With DFT (PBEsol), we obtain for a nanosheet of CdNi₂Cl₆ (on the lattice of MnNi2Cl6) an electron affinity of 5.4 eV.
Calculations on 10H-ZnS (+3% biaxial strain in the (10-10) plane, other dimensions held) with Stillinger-Weber (force field) yield an energy relative to the unstrained cell of 16.89 meV/atom and a mean in-plane stress, positive in tension of 4.445 GPa.
Calculations on beta-Si3N4 (P63/m) (started as P63) with r2SCAN+D3(BJ) yield a calculated smallest direct gap of 5.239 eV. Experiment gives Si3N4 (c (cubic), Fd-3m) a band gap of 4.8 eV.
Calculations on trigonal SnGe₂S₃ (No. 156) with r2SCAN meta-GGA (remark: doubtful: it relaxed to a cell whose proportions differ from the given one's by over 8%) yield an energy of formation of -0.2 eV per atom.
Calculations on tetragonal Pb₃Ti₂SnO₉ (No. 123) with PBE0 yield a calculated band gap of 3.6 eV.
With DFT (PBE), we obtain for rhombohedral YAlO₃ (No. 146) a volume of 12 Å³ per atom. Experiment gives YAlO3 (P63/mmc) a volume of 12.34 Å³/atom (diffraction).
Calculations on orthorhombic CuGe₂N₃ (No. 36) (-2.4% biaxial strain in the (001) plane, other dimensions held) with DFT (PBE) yield a mean distance to the nearest neighbour of 1.873 Å, a shortest distance from Cu to its first shell of neighbours of 2.004 Å and a longest distance from Cu to its first shell of neighbours of 2.110 Å.
Calculations on rhombohedral ordered In₀.₂Al₀.₈P₀.₄As₀.₆ (No. 160) (-1% uniaxial strain along [0001]) with PBE+D3(BJ) yield a mean electron mass of 0.36 electron masses.
Calculations on monoclinic ordered Ge₀.₅Si₂.₅N₄ (No. 6) with HSE06+D3(BJ) yield a calculated smallest direct gap of 5.834 eV.
Calculations on trigonal MgCdZnO₃ (No. 164) (+2% biaxial strain in the (11-20) plane, other dimensions held) with DFT (PBEsol) yield a mean distance to the nearest neighbour of 2.186 Å, a shortest distance from Zn to its first shell of neighbours of 2.155 Å and a longest distance from Zn to its first shell of neighbours of 2.240 Å.
With PBE0, we obtain for orthorhombic W₂MoSi₆ (No. 21) (+1% biaxial strain in the (001) plane, other dimensions held) a calculated band gap of 1.0 eV.
Calculations on cubic Na₂O (No. 225) (+3% shear strain between [001] and [110]) with DFT (PBEsol) (remark: doubtful) yield a hole mass (harmonic mean over directions) of 1.342 m_e.
With DFT (PBEsol), we obtain for rhombohedral Cd₆Se₅Te (No. 146) (+3% uniaxial strain along [0001]) a calculated band gap of 0.4 eV.
Calculations on orthorhombic AgCo₂Ni (No. 25) with vdW-DF-C09 yield a volume of 12 Å³ per atom.
With rev-vdW-DF2, we obtain for hexagonal TiTaSe₂Te₂ (No. 187) a density of states within about 0.2 eV of the Fermi level of 0.782 states/eV per atom.
Calculations on tetragonal Ta₃Mo₃N₄ (No. 99) (+2.25% shear strain between [110] and [001]) with SevenNet-l3i5 (machine-learned potential) yield an energy relative to the unstrained cell of 1.230 meV/atom and a shear stress of 1.871 GPa.